Computed values

HSE06+D3 run on CS₂ [P4₂/mnm] finished: volume = 31.0 Å³ per atom
hybrid DFT (HSE06) run on Cs2HgSe2 [C2/m], +2.4% biaxial strain in the (001) plane finished: computed smallest direct gap = 2.500 eV; vs measured: unstrained Cs2HgSe2 (Pbam): optical gap 2.9 eV (powder, diffuse reflectance onset)
hybrid DFT (HSE06) run on Au₃Si [Pm3̄m] finished: bulk modulus = 134 GPa
DFT-PBEsol run on kesterite-type Cu₂ZnGeTe₄, under 6 GPa pressure finished: volume = 24.3 Å³ per atom